How well do first-principles methods describe EuO (Fm-3m)?

Electronic dielectric constant
- calculated, HSE06: 8.76
- lab: 3.85
- lab: 5
- lab: 4.6
- lab: 4.5 (optical measurement)

Net moment
- calculated, PBEsol: 3.45 μB/atom
- calculated, LAK: 3.5 μB/atom
- calculated, HSEsol: 3.499 μB/atom
- calculated, r2SCANh: 3.5 μB/atom
- calculated, HSE06: 3.5 μB/atom
- calculated, PBE: 3.475 μB/atom
- calculated, PBE0: 3.5 μB/atom
- calculated, LDA: 3.449 μB/atom
- calculated, r²SCAN: 3.49 μB/atom
- calculated, revPBE: 3.495 μB/atom
- calculated, vdW-DF-cx: 3.455 μB/atom
- calculated, revPBE+D3: 3.485 μB/atom
- calculated, rev-vdW-DF2: 3.455 μB/atom
- calculated, r2SCAN+D3: 3.485 μB/atom
- lab: 3.45 μB (saturation moment per atom)
- lab: 3.52 μB (saturation moment per atom)

Curie-Weiss temperature
- calculated, r2SCAN+U: 177 K
- lab: 78 K
- lab: 74 K (rock salt)

Formation energy
- calculated, r²SCAN: -3.03 eV/atom
- calculated, PBE: -2.794 eV/atom
- calculated, revPBE+D3: -2.871 eV/atom
- calculated, PBE0: -2.76 eV/atom
- calculated, PBEsol: -2.942 eV/atom
- calculated, LAK: -2.93 eV/atom
- calculated, rVV10: -3.035 eV/atom
- calculated, BEEF-vdW, with its ensemble's spread: -2.805 eV/atom
- calculated, HSE06: -2.738 eV/atom
- calculated, r2SCAN+D3: -3.1 eV/atom
- calculated, BLYP: -2.881 eV/atom
- calculated, LDA: -3.211 eV/atom
- calculated, SevenNet-l3i5 (machine-learned potential): -2.794 eV/atom
- calculated, revPBE: -2.614 eV/atom
- lab: -145.2 kcal/mol, or -3.148 eV/atom (formation enthalpy, 298 K, corrected for assumed Eu2O3 content of EuO1.02 sample, aqueous solution calorimetry)
- lab: -590 kJ/mol, or -3.06 eV/atom (formation enthalpy)

C12
- calculated, rev-vdW-DF2: 46.9 GPa
- calculated, r2SCAN+rVV10: 49.4 GPa
- calculated, BLYP: 45.8 GPa
- calculated, RPBE: 44.7 GPa
- calculated, HSEsol: 48.1 GPa
- calculated, HSE06: 45.7 GPa
- calculated, LDA: 53.5 GPa
- calculated, PBE0: 46.7 GPa
- calculated, PBE: 46.24 GPa
- calculated, r²SCAN: 48.9 GPa
- calculated, r2SCAN+D3: 48.7 GPa
- calculated, MACE-MPA-0 (machine-learned potential): 54.74 GPa
- calculated, optB86b-vdW: 47.4 GPa
- calculated, PBEsol: 49 GPa
- lab: 42.5 GPa (single crystal, 78 K, ultrasonic velocities)
- lab: 42 GPa (ultrasonic velocity)

C44
- calculated, PBE: 55.8 GPa
- calculated, rev-vdW-DF2: 56 GPa
- calculated, HSE06: 56.7 GPa
- calculated, PBE+D3: 55.9 GPa
- calculated, vdW-DF3-opt2: 56.3 GPa
- calculated, LAK: 54.4 GPa
- calculated, PBE0: 56.6 GPa
- calculated, BLYP: 54.9 GPa
- calculated, MACE-MPA-0 (machine-learned potential): 59.99 GPa
- calculated, LDA: 61.4 GPa
- calculated, AM05: 58.9 GPa
- calculated, PBEsol: 58.7 GPa
- calculated, r2SCAN+rVV10: 55.2 GPa
- calculated, r²SCAN: 55.5 GPa
- lab: 54.2 GPa (single crystal, 78 K, ultrasonic velocities)
- lab: 54 GPa (ultrasonic velocity)